DFT results

At the PBEsol level, ordered Cd0.5Zn0.5MoO4 (space group P2, monoclinic) (+1.6% biaxial strain in the (100) plane, other dimensions held) shows a mean nearest-neighbour distance of 1.874 angstrom, a shortest Zn–X distance (X in the first shell) of 2.003 angstrom and a maximum first-shell bond length around zinc of 2.446 angstrom.
At the PBE level, K2OsCl5Br (space group I4mm, tetragonal) (+3% biaxial strain in the (001) plane) shows a lattice parameter a of 7.316 angstrom, a cell length c of 9.819 angstrom, a ρ_calc of 3.321 g/cm^3, a mean nearest-neighbour distance of 2.640 angstrom, a shortest Cl–X distance (X in the first shell) of 2.352 angstrom and a maximum first-shell bond length around chlorine of 2.355 angstrom.
At the PET-OMAD-S (machine-learned potential) level, VNb2CN2 (space group P3m1) shows a second-order elastic constant C44 of 95.64 GPa, a Poisson's ratio νH in the Hill approximation of 0.332, a longitudinal sound velocity vl (polycrystalline) of 7.549 km/s, an aggregate shear-wave velocity VS of 3.783 km/s and a Debye temperature derived from elastic moduli of 585.8 K.
At the PBEsol level, half-Heusler ScNiBi (space group F-43m, cubic) shows a bulk modulus K of 101 GPa.
According to PBE, κ-Fe3AlC (space group Pm-3m) (+1.5% uniaxial strain along [001], other dimensions held) has a calculated band gap of 0.00 eV.
At the SevenNet-0 (machine-learned potential) level, RuZrMo4N6 (space group P3m1, trigonal) (+2% uniaxial strain along [1-100], other dimensions held) shows an elastic strain energy of 1.435 meV per atom and a uniaxial stress (tension positive) of 5.611 GPa.
According to PBE, cristobalite-type BPO4 (-0.5% uniaxial strain along [110]) has a volume per atom of 11.0 Å^3/atom. When unstrained BPO4 (I-4) is measured, the volume is 10.38 Å³/atom (diffraction).
According to MACE-MPA-0 (machine-learned potential), Ga3BAs4 (space group P-43m, cubic) has a G_VRH of 36.91 GPa, a Hill-averaged Young's modulus of 94.58 GPa, a second-order elastic constant C11 of 106.2 GPa, a second-order elastic constant C12 of 55.01 GPa, a second-order elastic constant C44 of 47.21 GPa and a Poisson's ratio νH in the Hill approximation of 0.281.
At the PBEsol level, Rb2PtS2 (space group Immm, orthorhombic) shows an effective mass of electrons of 0.69 m_e.
According to vdW-DF-cx, MnFeNi (space group Imm2) (+1.2% biaxial strain in the (001) plane) (remark: doubtful) has an average electron speed at the Fermi level of 2.202 10⁵ m/s.
According to PBE+D3(BJ), In3Se2S (space group Cm, monoclinic) (-3% biaxial strain in the (001) plane) has an effective mass of electrons of 0.12 m_e.
According to SevenNet-l3i5 (machine-learned potential), YGaAl2N4 (space group P2/m, monoclinic) has a lowest zone-center optical phonon frequency (negative if imaginary) of 80.40 cm-1.
At the PET-OMat-S (machine-learned potential) level, beta-pyrochlore RbOs2O6 shows a volume per atom of 15.0 Å^3/atom. As measured, it has a volume of 14.34 Å³/atom (2 K, diffraction).
At the PBEsol level, Co2Cu3 (space group R-3m, rhombohedral) shows a formation enthalpy of 0.12 eV/atom.
According to rev-vdW-DF2, ordered Ta0.5Nb0.5P (space group Fmm2, orthorhombic) (remark: doubtful: it includes the strain energy of another functional's geometry) has a total-energy difference E − E(ordered Pmm2) of 0.129 meV per atom.
At the WC level, SnC (space group P63mc, hexagonal) (-3% uniaxial strain along [1-100]) shows an effective mass of electrons of 0.09 m_e.